Computed values

With LDA, we obtain for Sc3GaP4 (Pm) a DOS within ~0.2 eV of E_F of 0.100 states/eV per atom. With MACE-MPA-0 (machine-learned potential), we obtain for B20 PdAl (+1.5% [110]/[001] shear strain) a lowest zone-centre optic mode frequency (negative when imaginary) of 103.9 1/cm. With PBEsol, we obtain for MgCd3Te3Se (R3m) a volume per atom of 32.3 Å3/atom. Calculations on Ti3Ir2ZnGaAl2 (Amm2) with r²SCAN yield a DOS within ~0.2 eV of E_F of 0.724 states/eV per atom. With HSE03, we obtain for HfZr2 (P6/mmm, No. 191) (under biaxial strain of -1% in the (0001) plane) a theoretical VBM–CBM gap of 0.00 eV. As measured, unstrained HfZr2 (phase not stated) has a band gap of 0 eV (a metal, no gap). With PBEsol, we obtain for PtAu3 (Pm-3m) (on the lattice of PtPd3) an electron-phonon resistivity at 300 K of 2.4 μΩ-cm. Calculations on MgScCu4 (F-43m, No. 216) (-1% [111] uniaxial strain) with PBEsol yield a theoretical VBM–CBM gap of 0.00 eV. With SCAN, we obtain for RbBTiO4 (F-43m, No. 216) (remark: doubtful) a CBM effective mass of 4.63 m0. With HSE06, we obtain for CuAlTe2 (I-42d) (+3% biaxial strain in the (100) plane, other dimensions held) a theoretical VBM–CBM gap of 1.94 eV. Measurements on unstrained CuAlTe2 (chalcopyrite, I-42d) find a band gap of 2.06 eV (300 K). Calculations on CdCl2 (I-42d) with r²SCAN (remark: without LO-TO splitting) yield a highest-frequency Γ mode without LO–TO splitting of 277 1/cm. Calculations on LaBr2 (R3m) (+2.4% biaxial strain in the (0001) plane) with rVV10 yield a lowest zone-centre optic mode frequency (negative when imaginary) of 85.76 1/cm. Calculations on LuCuO2 (R-3m) (+1% biaxial strain in the (10-10) plane) with PBEsol (remark: without LO-TO splitting) yield a highest-frequency Γ mode without LO–TO splitting of 668 1/cm. With PBEsol, we obtain for rock-salt NaCl (Fm-3m) (+1.6% biaxial strain in the (110) plane) a static dielectric constant ε_0 of 6.4. In the lab, unstrained NaCl (Fm-3m) shows a static permittivity of 5.9. With PBEsol, we obtain for La4Ga2Si3Ge3 (C2, No. 5) a lowest zone-centre optic mode frequency (negative when imaginary) of 38.67 1/cm. Calculations on Lu2MnCo2 (Immm, No. 71) with PBEsol+SOC yield a theoretical VBM–CBM gap of 0.00 eV. With LDA, we obtain for RbBrF2 (P63/mmc, No. 194) (under biaxial strain of -1% in the (0001) plane) (remark: without LO-TO splitting) a highest-frequency Γ mode without LO–TO splitting of 528 1/cm.